Q: What does evGW0@r2SCAN give for Ba₂Sb₂O₇ (space group #74)?
A: The computed lowest direct bandgap is 3.776 eV.

Q: What does HSE give for δ-MoN (space group #186)?
A: The density of electronic states g(E) within roughly 0.4 eV on either side of the Fermi level is 0.265 states/eV per atom.

Task: estimate the GGA-PBEsol result for GaN.
Answer: atomic volume 11.4 A^3/atom
In the lab, it shows a volume of 11.52 Å³/atom (diffraction).

Q: What does HSE give for GaTl₃P₄ (space group #6) (remark: doubtful: it includes the strain energy of another functional's geometry)?
A: The formation energy is 0.02 eV/atom.

Task: estimate the r²SCAN result for Ag₂BeSiS₄ (space group #121).
Answer: low-frequency dielectric constant 8.5

Q: What does OFR2 give for Pt5AlP (space group P4/mmm)?
A: The formation energy is -0.61 eV/atom.

Task: estimate the HSE result for Zr₃MgO (space group #221).
Answer: K0 126 GPa

Q: What does GGA-PBEsol give for GaLa₂Ca (space group #99)?
A: The atomic volume is 30.2 A^3/atom.

Task: estimate the SOGGA result for Al₅AsSb₄ (space group #8).
Answer: directional harmonic mean hole mass ⟨1/mh*⟩⁻¹ 0.192 m₀

Task: estimate the GGA-PBEsol result for GaAsSe₃Te (space group #1).
Answer: atomic volume 30.6 A^3/atom

Task: estimate the r2SCAN+D3(BJ)-ATM result for Ca₃SrO₄ (space group #221) (under biaxial strain of +2% in the (001) plane).
Answer: minimum optical phonon frequency ω_min at the Γ point (imaginary modes negative) 141.6 cm^-1, mean electronic dielectric constant ε∞ 3.520, isotropically averaged refractive index n(λ → ∞) 1.876 and extraordinary minus ordinary refractive index 0.006

Q: What does vdW-DF-cx give for IrMo₂Si₃ (space group #123)?
A: The atomic volume is 13.7 A^3/atom.

Task: estimate the HSE result for Zr₂BaAs₂ (space group #139).
Answer: minimum optical phonon frequency ω_min at the Γ point (imaginary modes negative) 64.36 cm^-1

Task: estimate the HSE result for WV₂Ta₃ (space group #65).
Answer: minimum optical phonon frequency ω_min at the Γ point (imaginary modes negative) 102.6 cm^-1

Q: What does GGA-PBEsol give for BiO2 (space group C2/c) (+2% uniaxial strain along [001]) (remark: without LO-TO splitting)?
A: The ω_max(Γ) is 640 cm^-1.

Task: estimate the vdW-DF3-opt1 result for AsTe₂ (space group #12) ([001]–[010] shear strain: +4.5%).
Answer: computed band gap 0.00 eV